First-principles data

Q: What does PBE give for NaCl-type HfC(0 0 1) surface (9.3 Å thick film)?
A: The work function is 3.9 eV.
In the lab, HfC (Fm-3m) shows a work function of 4 eV.

Q: What does r2SCAN+SOC give for NbTaC2(11-20) surface [R-3m] (4.7 Å thick film)?
A: The work function is 4.1 eV.

Q: What does RPBE give for B2 RuAl(1 1 0) surface [Pm-3m] (10.6 Å thick film)?
A: The work function is 4.7 eV.

Q: What does r2SCAN give for ReSTe(0 0 1) surface [F-43m] (15.1 Å thick film)?
A: The work function is 4.8 eV.

Task: estimate the LDA result for Al(0 0 1) surface (22.2 Å thick film).
Answer: work function 4.5 eV
Experiment gives it a work function of 4.41 eV (fcc, (001) face).

Q: What does PBEsol give for the (010) surface of HfTiSi2 [Pmc21] (10.2 Å film)?
A: The work function is 4.0 eV.

Q: What does BLYP give for CuSr2O3(1 0 0) surface [Immm] (5.3 Å thick film)?
A: The work function is 2.1 eV.

Q: What does PBEsol give for a (001) film of MgCuAl2 (about 14 Å thick, with Cd for the outermost Al)?
A: The work function is 4.1 eV.

Q: What does PBEsol give for WZrTe8(1 1 0) surface [P422] (13.7 Å thick film)?
A: The work function is 4.1 eV.

Q: What does LDA give for a two-dimensional (2D) nanosheet of FeCl2 [R-3m] (number of layers: 3)?
A: The work function is 5.3 eV.

Task: estimate the PBE result for a two-dimensional (2D) nanosheet of SnGeS2Te2 (remark: doubtful).
Answer: work function 5.2 eV

Task: estimate the LDA result for a (0001) film of RuIr (about 9 Å thick ({0001} on the underlying hexagonal axes), with Ag for the outermost Ir).
Answer: work function 4.9 eV

Task: estimate the PBE result for Mo2W2NbTa(0 1 0) surface [Amm2] (9.0 Å thick film).
Answer: work function 4.6 eV

Task: estimate the RPBE result for a (110) film of W (about 11 Å thick, with Mo for the outermost W).
Answer: work function 4.3 eV

Q: What does PBEsol give for TiW2Ta2C5(1 1 0) surface [I4/mmm] (6.6 Å thick film)?
A: The work function is 3.9 eV.

Task: estimate the PBEsol+D3 result for the (010) surface of MgCd3S4 [P21/m] (5.7 Å film).
Answer: work function 4.7 eV

Task: estimate the PBE result for MgSb2(0 1 0) surface [P2_1/m] (8.1 Å thick film).
Answer: work function 4.3 eV

Task: estimate the r2SCAN result for a (10-10) film of PtSn (about 7 Å thick, with Pb for the outermost Sn) (remark: doubtful).
Answer: work function 4.0 eV

Q: What does PBE+D3(BJ) give for a two-dimensional (2D) nanosheet of TiZrHfSe6 [R3] (number of layers: 2)?
A: The work function is 5.3 eV.

Task: estimate the revPBE+SOC result for Pt(1 1 0) surface (12.6 Å thick film).
Answer: work function 5.0 eV
Measurements on it find a work function of 5.4 eV ((110) face).

Q: What does PBE give for B2 ZnTi(1 1 0) surface (8.8 Å thick film)?
A: The work function is 4.5 eV.

Q: What does PBE give for the (001) surface of MnP-type PdGe [Pnma] (6.3 Å film)?
A: The work function is 4.4 eV.

Task: estimate the PBE result for bcc Fe(0 0 1) surface [Im-3m] (5.7 Å thick film).
Answer: work function 4.0 eV
In experiments on the (001) surface of Fe (Im-3m), the work function is 4.4 eV ((001) face, approximate value).

Task: estimate the r2SCAN+D3(BJ) result for a sheet of 1T-TiTe2 [P-3m1] (5 layers).
Answer: work function 5.0 eV
In experiments on TiTe2 (1T-CdI2 type, P-3m1), the work function is 5.5 eV ((001) face, very-low-energy electron diffraction).

Task: estimate the PW91 result for Al2RuCo(1 1 0) surface [P4/mmm] (6.2 Å thick film).
Answer: work function 4.6 eV

Q: What does r2SCAN give for TiSb2(1 0 1) surface [I4/mcm] (8.7 Å thick film)?
A: The work function is 4.1 eV.

Task: estimate the SCAN result for a two-dimensional (2D) nanosheet of TiS2 [P-3m1] (number of layers: 5).
Answer: work function 6.0 eV

Q: What does BLYP give for PtBaAs(0 0 1) surface [P2_13] (10.1 Å thick film)?
A: The work function is 2.6 eV.

Q: What does r2SCAN give for In2Pd(0 1 0) surface [I4/mmm] (5.5 Å thick film)?
A: The work function is 4.3 eV.

Q: What does PBEsol give for the (010) surface of Nb2AsP [Imm2] (6.8 Å film)?
A: The work function is 4.7 eV.

Q: What does PBEsol give for the (001) surface of Co2GeSi [P21] (9.1 Å film)?
A: The work function is 4.6 eV.

Q: What does PBEsol give for NiCoVSi3(11-20) surface [R3m] (7.6 Å thick film)?
A: The work function is 4.7 eV.